PBEsol gives MgPd5 (Cmmm) (biaxially strained by +2.4% in the (001) plane) (remark: without LO-TO splitting) a maximum zone-center phonon frequency (no LO-TO splitting) of 269 1/cm. PBEsol predicts that Li2TaNbO6 (P1) has a VRH shear modulus G of 34.56 GPa, a Young's modulus E in the Hill approximation of 89.83 GPa, a max. Γ phonon freq. (computed cell) of 776.0 1/cm, an enthalpy of mixing ΔH_mix from the P-1 end members LiTaO3 and LiNbO3 of 0.703 meV atom⁻¹, a Poisson's ratio (Voigt–Reuss–Hill average) of 0.300 and an isotropic aggregate VP of 4.819 km/s. HISS+SOC gives LaPd5P (P4/mmm) a calculated band gap Eg of 0.00 eV. PET-OMAD-S (machine-learned potential) predicts that CsRb3Cl8 (Cm) has a VRH shear modulus G of 4.04 GPa, a Young's modulus E in the Hill approximation of 11.03 GPa, a Poisson's ratio (Voigt–Reuss–Hill average) of 0.364, an isotropic aggregate VP of 2.667 km/s, a transverse acoustic velocity vT in polycrystalline form of 1.233 km/s and a Debye temperature ΘD from the average sound velocity of 126.4 K. PET-OMAD-S (machine-learned potential) gives HAlO2 (R3m) a mean atomic volume of 7.7 Å³ per atom. Measurements on HAlO2 (Pnma) find a volume of 7.38 Å³/atom (diffraction). HSEsol predicts that Zr8Fe3Ni (P422) has a calculated band gap Eg of 0.00 eV. r2SCAN predicts that CaGeO3 perovskite (Pnma) (remark: without LO-TO splitting) has a maximum zone-center phonon frequency (no LO-TO splitting) of 794 1/cm. PBE0 predicts that MgZn3S4 (P-4m2) (at the lattice parameters of MgCd3S4) has a calculated band gap Eg of 3.37 eV. Experiment gives Zn0.75Mg0.25S (alloy, P63mc) a band gap of 3.95 eV (film, 300 K, optical transmission). PET-OMAD-S (machine-learned potential) predicts that GaAl4P5 (I-4m2) (remark: without LO-TO splitting) has a maximum zone-center phonon frequency (no LO-TO splitting) of 472 1/cm. r²SCAN+SOC predicts that Ga4N3As (Pmm2) (remark: doubtful: it includes the strain energy of another functional's geometry) has a ΔEf of -0.36 eV atom⁻¹. rVV10 gives 1T-VTe2 an average DOS within approximately ±0.2 eV of the Fermi level of 0.879 states/eV per atom, an average electron speed at the Fermi level of 1.853 10⁵ m/s, a spin polarization P close to the Fermi level of 74.21 % and a max. atomic spin moment ms of 1.356 μB. r2SCAN gives Mn3Mg2STe4 (R3m) (remark: not the ground state) a mean atomic volume of 30.6 Å³ per atom. MACE-MPA-0 (machine-learned potential) predicts that LiTlZrF6 (P312) (biaxially strained by +3% in the (0001) plane) has a mean atomic volume of 19.1 Å³ per atom. optB86b-vdW predicts that Ta2SiGe3 (P3m1) has an average DOS within approximately ±0.2 eV of the Fermi level of 0.795 states/eV per atom. HSE06 gives ZnTiF6 (Fm-3m) (biaxially strained by +1.5% in the (001) plane) a calculated band gap Eg of 6.66 eV. r2SCAN predicts that In2Ga3AsP4 (Imm2) has a reciprocal of the direction-averaged inverse hole effective mass of 0.194 m_0. LDA predicts that LiSnP (R-3m) (at the lattice parameters of LiSnAs) has a calculated band gap Eg of 0.00 eV. GLLB-SC predicts that Pb2CdS3 (Immm) (ε_biax = +4.5% in the (001) plane, all other strains zero) has a calculated smallest direct gap of 1.999 eV. HSE06 gives PtAg3 (Pm-3m) (+1% biaxial strain in the (111) plane) an average DOS within approximately ±0.2 eV of the Fermi level of 0.249 states/eV per atom, an average electron speed at the Fermi level of 11.09 10⁵ m/s, a strain energy per atom of 1.844 meV atom⁻¹ and an average in-plane stress (tensile positive) of 1.868 GPa. SOGGA gives Cu2Al2SeS3 (C2) (+2% uniaxial strain along [010], other dimensions held) a calculated band gap Eg of 1.41 eV. PBEsol gives Pb2Sn2MgTe5 (R3m) a ΔEf of -0.42 eV atom⁻¹. r2SCAN gives RhSc2AlS6 (R-3) a mean atomic volume of 18.9 Å³ per atom. PBEsol gives CsRbCdZn2O4 (Cm) an average electronic part of the relative permittivity of 4.272 and a long-wavelength refractive index n∞ averaged over polarisation directions of 2.067. r2SCAN gives K4Na2PAs (P-6m2) (at the lattice parameters of K4Na2PSb) a lowest zone-center optical phonon frequency (negative if imaginary) of 59.39 1/cm.